PtMg2BaSi in I4mm | HSE06 | density of states within about 0.2 eV of the Fermi energy: 0.331 states/eV per atom
TaMo3CN3 in P3m1 | PBEsol | density of states within about 0.2 eV of the Fermi energy: 0.585 states/eV per atom
AgCu2Ru3 in P3m1, on the lattice of Ru3Ir2Ag | WC | density of states within about 0.2 eV of the Fermi energy: 1.061 states/eV per atom | spin polarisation near the Fermi level: -1.59 % | largest on-site spin moment: 0.422 Bohr magnetons
IrRu4Ti3 in R-3m | HSE06 | density of states within about 0.2 eV of the Fermi energy: 0.463 states/eV per atom
Ge7C in Pmm2 | SCAN | density of states within about 0.2 eV of the Fermi energy: 0.055 states/eV per atom
1T-tantalum diselenide, -1% uniaxial strain along [1-100] | r²SCAN+D3(BJ) | density of states within about 0.2 eV of the Fermi energy: 0.499 states/eV per atom | average electron speed at the Fermi level: 5.396 10⁵ m/s | strain energy: 0.933 meV atom⁻¹ | tension-positive uniaxial stress: -1.418 GPa
MnP-type nickel monosilicide, -2% uniaxial strain along [100] | r²SCAN+rVV10 | density of states within about 0.2 eV of the Fermi energy: 0.229 states/eV per atom | strain energy: 2.933 meV atom⁻¹ | tension-positive uniaxial stress: -3.705 GPa
Cr3Ge in Pm-3m | LDA | density of states within about 0.2 eV of the Fermi energy: 1.415 states/eV per atom | average electron speed at the Fermi level: 2.348 10⁵ m/s
GaAuPdHf in F-43m | r2SCAN | density of states within about 0.2 eV of the Fermi energy: 0.381 states/eV per atom | average electron speed at the Fermi level: 6.810 10⁵ m/s | unscreened plasma energy averaged over polarisation directions: 5.413 eV | bulk resistivity × MFP, directional mean: 12.42 10⁻¹⁶ Ω m²
Cu2YCaGe2 in P-3m1 | LDA | density of states within about 0.2 eV of the Fermi energy: 0.574 states/eV per atom
PtNi in R-3m, on the lattice of RuPt | PBEsol | density of states within about 0.2 eV of the Fermi energy: 1.631 states/eV per atom | average electron speed at the Fermi level: 2.869 10⁵ m/s | spin polarisation near the Fermi level: -68.56 % | largest on-site spin moment: 0.848 Bohr magnetons [measured: unstrained Ni0.5Pt0.5 (alloy, Fm-3m): ordered moment = 0.28 μB (for Ni, magnetic diffuse neutron scattering)]
PdIrTi4 in P4/mmm | mBEEF | density of states within about 0.2 eV of the Fermi energy: 0.551 states/eV per atom
MoRhCu4 in F-43m | SOGGA | density of states within about 0.2 eV of the Fermi energy: 0.785 states/eV per atom
Pt3LaB in Pm-3m | MGGAC | density of states within about 0.2 eV of the Fermi energy: 0.686 states/eV per atom
HfCoAl5 in P4/mmm | r2SCAN | density of states within about 0.2 eV of the Fermi energy: 0.313 states/eV per atom
AlAgPtPd in I4/mmm | r²SCAN+SOC | density of states within about 0.2 eV of the Fermi energy: 0.263 states/eV per atom
CuYGe in P63mc, on the lattice of YAuGe | PBEsol | density of states within about 0.2 eV of the Fermi energy: 0.168 states/eV per atom
ordered Mo0.75W0.25N in P-6m2, +1.6% uniaxial strain along [11-20] | revTPSS | density of states within about 0.2 eV of the Fermi energy: 0.525 states/eV per atom
PtRh4 in I4/m, on the lattice of Rh4Ni | AM05 | density of states within about 0.2 eV of the Fermi energy: 1.285 states/eV per atom
FeZr2Ge in P21/m | r²SCAN+rVV10 | density of states within about 0.2 eV of the Fermi energy: 0.621 states/eV per atom
AlCuAuHf in F-43m, on the lattice of HfIrCuAl | HISS | density of states within about 0.2 eV of the Fermi energy: 0.247 states/eV per atom | average electron speed at the Fermi level: 9.098 10⁵ m/s
In2CoSc3 in P4/mmm, -2.4% biaxial strain in the (110) plane | r2SCAN (remark: doubtful) | density of states within about 0.2 eV of the Fermi energy: 0.327 states/eV per atom | strain energy: 13.09 meV atom⁻¹
AgInSe2 in R-3m, +1.5% biaxial strain in the (11-20) plane, other dimensions held | optB88-vdW | density of states within about 0.2 eV of the Fermi energy: 0.330 states/eV per atom | average electron speed at the Fermi level: 3.712 10⁵ m/s
Ir7Co in Fm-3m | mBEEF | density of states within about 0.2 eV of the Fermi energy: 0.799 states/eV per atom | spin polarisation near the Fermi level: 1.19 % | largest on-site spin moment: 2.206 Bohr magnetons